Simulation summary

| Crystal | Space group | System | Method | Remark | Result | measured |
|---|---|---|---|---|---|---|
| Mn2Sb2O5 | P-3m1 | at 4.5 GPa | rev-vdW-DF2 | - | lattice constant a 3.316 Å; lattice constant c 12.21 Å; density 6.188 g/cm³; mean distance to the nearest neighbour 2.194 Å; shortest distance from Sb to its first shell of neighbours 2.176 Å; longest distance from Sb to its first shell of neighbours 2.176 Å | - |
| Ga5AlN6 | Cm | +2.4% biaxial strain in the (010) plane | PBEsol | - | lattice constant a 10.75 Å; lattice constant b 3.129 Å; lattice constant c 9.163 Å; density 5.474 g/cm³; mean distance to the nearest neighbour 1.946 Å; shortest distance from Al to its first shell of neighbours 1.915 Å | - |
| RbMn2O3 | R-3m | - | PBE+U | - | lattice constant a 6.273 Å; lattice constant c 19.34 Å | - |
| Co4SiGe3 | R3 | +1% biaxial strain in the (0001) plane | PBEsol | - | lattice constant a 6.479 Å; lattice constant c 7.742 Å; density 8.527 g/cm³; mean distance to the nearest neighbour 2.332 Å; shortest distance from Co to its first shell of neighbours 2.288 Å; longest distance from Co to its first shell of neighbours 2.839 Å | - |
| PrCo4B | P6/mmm | - | PBE | - | lattice constant a 5.123 Å; lattice constant c 6.821 Å | a = 5.118 Å (CeCo4B type, 298 K) |
| MgCdZn2Te4 | Cm | +0.75% biaxial strain in the (001) plane | r²SCAN | - | lattice constant a 14.88 Å; lattice constant b 4.477 Å; lattice constant c 7.720 Å; density 5.104 g/cm³; mean distance to the nearest neighbour 2.699 Å; shortest distance from Zn to its first shell of neighbours 2.650 Å | - |
| CdBiO2Cl | P21/m | +1% uniaxial strain along [001] | PBE+D3(BJ) | - | lattice constant a 6.077 Å; lattice constant b 4.179 Å; lattice constant c 7.681 Å; density 6.745 g/cm³; mean distance to the nearest neighbour 2.264 Å; shortest distance from Cl to its first shell of neighbours 2.538 Å | CdBiO2Cl (P21/m): a = 7.588, b = 4.14, c = 6.059 Å (293 K, powder X-ray diffraction, on the paper's own axes) |
| rocksalt AgBr | - | - | r²SCAN | - | lattice constant a 5.783 Å; density 6.449 g/cm³; mean distance to the nearest neighbour 2.891 Å; shortest distance from Br to its first shell of neighbours 2.891 Å; longest distance from Br to its first shell of neighbours 2.891 Å | a = 5.77 Å (fcc), density = 6.3 g/cm³ (bromargyrite) |
| BiSbTe3 | - | 2D form | r²SCAN | - | lattice constant a 4.345 Å; lattice constant b 7.545 Å; mean distance to the nearest neighbour 3.018 Å; height between the outermost atoms 7.480 Å | - |
| SnSi5C6 | P3m1 | - | PBE | - | lattice constant a 3.177 Å; lattice constant c 15.68 Å; density 4.014 g/cm³; mean distance to the nearest neighbour 1.908 Å; shortest distance from Sn to its first shell of neighbours 2.060 Å; longest distance from Sn to its first shell of neighbours 2.214 Å | - |
| W3S4Se2 | - | 2D form | PBEsol | - | lattice constant a 3.188 Å; lattice constant b 16.55 Å; mean distance to the nearest neighbour 2.425 Å; height between the outermost atoms 3.304 Å; shortest distance from W to its first shell of neighbours 2.390 Å; longest distance from W to its first shell of neighbours 2.526 Å | - |
| GePb3C3Sn | Pm | +2% biaxial strain in the (100) plane | PBEsol | - | lattice constant a 6.756 Å; lattice constant b 3.844 Å; lattice constant c 6.980 Å; density 8.280 g/cm³; mean distance to the nearest neighbour 2.321 Å; shortest distance from Pb to its first shell of neighbours 2.265 Å | - |
| AlCu | R-3m | - | PBE | - | lattice constant a 2.783 Å; lattice constant c 12.34 Å; density 5.449 g/cm³; mean distance to the nearest neighbour 2.610 Å | AlCu (η, C2/m): density = 5.31 g/cm³ |
| TiMoTe4 | P-6m2 | +1% uniaxial strain along [1-100] | rev-vdW-DF2 | - | lattice constant a 3.647 Å; lattice constant c 13.74 Å; density 6.910 g/cm³; mean distance to the nearest neighbour 2.757 Å; shortest distance from Ti to its first shell of neighbours 2.767 Å; longest distance from Ti to its first shell of neighbours 2.768 Å | - |
| In3GaTeSe3 | Pm | -2.25% biaxial strain in the (001) plane | r2SCAN+D3(BJ) | - | lattice constant a 6.811 Å; lattice constant b 3.940 Å; lattice constant c 8.929 Å; density 5.596 g/cm³; mean distance to the nearest neighbour 2.580 Å; shortest distance from Ga to its first shell of neighbours 2.462 Å | - |
| ZrTiGe2Si2 | F222 | +0.75% biaxial strain in the (001) plane | PBE | - | lattice constant a 5.108 Å; lattice constant b 8.751 Å; lattice constant c 8.919 Å; density 5.673 g/cm³; mean distance to the nearest neighbour 2.660 Å; shortest distance from Si to its first shell of neighbours 2.649 Å | - |
| Sr2TiRuO6 | P4/mmm | - | PBEsol | - | lattice constant a 3.884 Å; lattice constant c 7.841 Å; density 5.899 g/cm³; mean distance to the nearest neighbour 2.098 Å; shortest distance from O to its first shell of neighbours 1.932 Å; longest distance from O to its first shell of neighbours 1.988 Å | - |
| Ta3WC4 | C2/m | - | PBE | - | lattice constant a 10.43 Å; lattice constant b 3.144 Å; lattice constant c 5.465 Å; density 14.59 g/cm³; mean distance to the nearest neighbour 2.211 Å; β of the conventional cell 100.0 ° | - |
| Ti2Mo5CrN8 | P3m1 | +2% biaxial strain in the (0001) plane | PBE | - | lattice constant a 2.906 Å; lattice constant c 22.03 Å; density 7.620 g/cm³; mean distance to the nearest neighbour 2.150 Å; shortest distance from N to its first shell of neighbours 2.096 Å; longest distance from N to its first shell of neighbours 2.252 Å | - |
| CoCu | P-6m2 | - | PBE | - | lattice constant a 2.494 Å; lattice constant c 4.264 Å; density 8.857 g/cm³; mean distance to the nearest neighbour 2.494 Å; shortest distance from Cu to its first shell of neighbours 2.494 Å; longest distance from Cu to its first shell of neighbours 2.572 Å | - |
| BaO | P4/nmm | - | r2SCAN+D3(BJ) | doubtful | lattice constant a 4.650 Å; lattice constant c 3.687 Å | - |
| BaSr2Mn6O12 | P3 | - | PBE+U | - | lattice constant a 9.531 Å; lattice constant c 3.269 Å | - |
| ordered In0.5Al1.5O3 | Cm | -2.25% biaxial strain in the (100) plane | PBEsol | - | lattice constant a 12.51 Å; lattice constant b 2.979 Å; lattice constant c 5.695 Å; density 4.664 g/cm³; mean distance to the nearest neighbour 1.808 Å; shortest distance from Al to its first shell of neighbours 1.739 Å | - |
| WMoS3Se | Cm | - | PBE+D3(BJ) | - | lattice constant a 25.13 Å; lattice constant b 3.182 Å; lattice constant c 5.513 Å; density 7.025 g/cm³; mean distance to the nearest neighbour 2.423 Å; β of the conventional cell 102.7 ° | - |